DFT results

AlNb₄TiC₂ (P-6m2, #187) / PBEsol / formation energy -0.45 eV/atom
Zn₂LaMgGe₂ (P-3m1, #164) / HSE06 / calculated band gap 0.00 eV
TaSn₂ScO₆ (Amm2, #38) / LAK (remark: doubtful: it includes the strain energy of another functional's geometry) / formation energy -2.60 eV/atom
Ni₂FeMn₃ (P4/mmm, #123), (110) biaxial strain, ε = +1.5% / MEAM (force field) / volume 12.0 Å³/atom
Zn₃MgS₂SeTe (Pm, #6) / r2SCAN / mean electronic relative permittivity 5.753 / long-wavelength refractive index (mean over directions) 2.399
MnS₂ (R-3m, #166) / rVV10 (remark: without LO-TO splitting) / highest zone-center phonon frequency 337 cm-1; vs measured: MnS2 (pyrite, Pa-3): highest zone-centre phonon = 480 cm⁻¹ (powder, Raman scattering in diamond anvil cell)
AuIn2 (Fm-3m) / r2SCAN+rVV10 / density of states within about 0.4 eV of the Fermi level 0.321 states/eV per atom
MgO (P3m1, #156), constrained to the ZnO lattice / rigid-ion Morse (force field) (remark: without LO-TO splitting) / highest zone-center phonon frequency 730 cm-1; vs measured: unstrained MgO (rocksalt, Fm-3m): highest zone-centre phonon = 401 cm⁻¹ (powder, IR absorption)
Au2Al2S3Se (C2) / MACE-MPA-0+D3(BJ) (machine-learned potential) (remark: without LO-TO splitting) / highest zone-center phonon frequency 416 cm-1
Rh₃ScY₂ (P4/mmm, #123) / BEEF-vdW / formation energy -0.91 eV/atom
Al5P2AsSb2 (R3m) / r2SCAN / volume 24.4 Å³/atom
SrHOI (P6₃mc, #186), (0001) biaxial strain, ε = -2% / PBEsol / lowest optical phonon at the zone centre (negative if imaginary) 28.03 cm⁻¹ / mean electronic relative permittivity 3.701 / long-wavelength refractive index (mean over directions) 1.924 / birefringence (extraordinary less ordinary index) -0.025
TlK₂Cl₃ (Immm, #71), (100) biaxial strain, ε = +0.5% / HSE06 / longest distance from Tl to its first shell of neighbours 3.255 Å / strain normal to the (100) plane -0.427 %
CoPS (Pmn2₁, #31), [100] axis strained uniaxially by +1% / revTPSS / energy relative to the unstrained cell 0.924 meV/atom / uniaxial stress, positive in tension 2.283 GPa
zinc-blende HgSe (F-43m), +2% biaxial strain in the (110) plane / PET-OMat-S (machine-learned potential) / volume 31.6 Å³/atom; vs measured: unstrained HgSe (F-43m): volume = 28.07 Å³/atom (diffraction)
ZrInTe (P4/nmm, #129) / r2SCAN+SOC / formation energy -0.38 eV/atom